First-principles data

formula; space group; system; observed; method; result
InAl₂PAs₂; Imm2, #44; at 1 GPa; -; PBEsol; "lattice constant a 4.046 Å; lattice constant b 12.08 Å; lattice constant c 5.711 Å; density 4.160 g/cm³; mean distance to the nearest neighbour 2.412 Å; shortest distance from In to its first shell of neighbours 2.529 Å"
Nb3Au; Pm-3n; -; volume = 17.56 Å³/atom (diffraction); BEEF-vdW; volume 18.1 Å³/atom
LaGaSe₂; P2₁/m, #11; -; -; PET-OMAD-S (machine-learned potential); lowest optical phonon at the zone centre (negative if imaginary) 31.24 cm⁻¹
MgCd₂HgS₄; Amm2, #38; -; -; r²SCAN+D3(BJ); mean electron mass 0.15 m_e